Crystal	Space group	Case	Functional	Remark	Result	measured
hexagonal WN	P6$_{3}$mc, #186	-	vdW-DF	without LO-TO splitting	maximum zone-center phonon frequency (no LO-TO splitting) 686 cm⁻¹	-
tetragonal SmCe	P4/mmm, #123	-	PET-OMat-S (machine-learned potential)	-	G$_{H}$ 20.44 GPa; Hill-averaged Young's modulus 49.69 GPa; C$_{11}$ 59.79 GPa; C$_{12}$ -0.69 GPa; C$_{13}$ 24.03 GPa; C$_{33}$ 52.13 GPa	-
orthorhombic YZrTaV	Pmm2, #25	-	PBEsol	-	computed energy gap 0.00 eV	-
rhombohedral PbB$_{2}$GeO$_{6}$	R-3, #148	-1.5% isotropic strain within the (0001) plane	PBE	-	computed energy gap 3.67 eV	-
monoclinic Ta$_{3}$NbCN$_{3}$	Cm, #8	under an applied pressure of 3 GPa	PBE	-	DOS within ~0.2 eV of E$_{F}$ 0.322 states/eV per atom	-
hcp Ta	-	-	PBEsol+SOC	-	DOS within ~0.2 eV of E$_{F}$ 1.295 states/eV per atom	-
monoclinic Ti$_{3}$Cr$_{2}$N$_{5}$	C2/m, #12	(010) plane strained biaxially by +1.6%, remaining dimensions unchanged	PBEsol	-	DOS within ~0.2 eV of E$_{F}$ 0.416 states/eV per atom; spin polarisation of the electronic states near the Fermi level -6.41 %; largest atomic spin magnetic moment 1.932 μ_B; E(ε) − E(0) 9.373 meV per atom; average in-plane normal stress (+ tensile, − compressive) 10.36 GPa	-
MgPbO$_{2}$	-	nanosheet, strained -1.5% along both in-plane axes	PBE+D3	doubtful	electron affinity 1.10 eV	-
tetragonal InLiO	P4/mmm, #123	under an applied pressure of 5 GPa	PBEsol	without LO-TO splitting	maximum zone-center phonon frequency (no LO-TO splitting) 379 cm⁻¹	-
orthorhombic RbAg$_{2}$I$_{3}$	Cmcm, #63	-	PBEsol	without LO-TO splitting	maximum zone-center phonon frequency (no LO-TO splitting) 159 cm⁻¹	-
rhombohedral GeSi$_{7}$	R3, #146	-1.5% isotropic strain within the (0001) plane	Tersoff (force field)	-	cell volume per atom 18.3 Å3/atom	-
SnSSe	-	nanosheet, strained +1% along both in-plane axes	RPBE+D3+SOC	-	computed energy gap 0.98 eV	-
orthorhombic VNiCu	Imm2, #44	-	PET-OMat-S (machine-learned potential)	-	cell volume per atom 11.8 Å3/atom	-
monoclinic Co$_{2}$Al$_{5}$	C2/m, #12	+2.4% isotropic strain within the (100) plane	PBE	-	DOS within ~0.2 eV of E$_{F}$ 0.442 states/eV per atom	-
trigonal In$_{2}$Ga$_{2}$SSe$_{3}$	P3m1, #156	under an applied pressure of 2 GPa	r2SCAN+D3(BJ)	-	cell volume per atom 24.7 Å3/atom	-
hexagonal ScAl$_{2}$N$_{3}$	P6$_{3}$mc, #186	-	PBE	-	cell volume per atom 11.9 Å3/atom	-
rhombohedral Cu$_{2}$O	R-3m, #166	-	PBEsol+D3(BJ)	doubtful: it relaxed to a cell whose proportions differ from the given one's by over 8%	computed energy gap 0.99 eV	Cu2O (cuprite, Pn-3m): band gap 2.1 eV
cubic Au$_{3}$Cd	Pm-3m, #221	under an applied pressure of 6 GPa	AM05	-	DOS within ~0.2 eV of E$_{F}$ 0.301 states/eV per atom	-
trigonal WSeTe	P3m1, #156	-1.2% isotropic strain within the (0001) plane	rev-vdW-DF2	-	cell volume per atom 22.7 Å3/atom	-
Pd2GeSi	Pmc21	-	MACE-MPA-0 (machine-learned potential)	-	G$_{H}$ 49.78 GPa; Hill-averaged Young's modulus 131.6 GPa	-
trigonal Cu$_{2}$ZnSnO$_{4}$	P-3m1, #164	(0001) plane strained biaxially by -1.5%, remaining dimensions unchanged	LDA	-	DOS within ~0.2 eV of E$_{F}$ 0.544 states/eV per atom	-
W$_{2}$Se$_{3}$S	-	nanosheet, strained +2.4% along both in-plane axes	r2SCAN	doubtful	E$_{vac}$ − E$_{VBM}$ 5.29 eV	-
hexagonal CaMg$_{4}$Y	P-6m2, #187	-	PET-OMat-S (machine-learned potential)	-	bulk modulus 36 GPa	-
hexagonal SiC	P6$_{3}$mc, #186	-	PBEsol	-	cell volume per atom 10.3 Å3/atom	SiC (24-layer polytype, R3m): volume 10.37 Å³/atom (diffraction)